How well do first-principles methods describe CHF2KO4S2 (P21/c)?

Volume. Calculations give 13.51 Å³/atom with r²SCAN+rVV10. In the lab it is 14.41 Å³/atom (294 K, diffraction).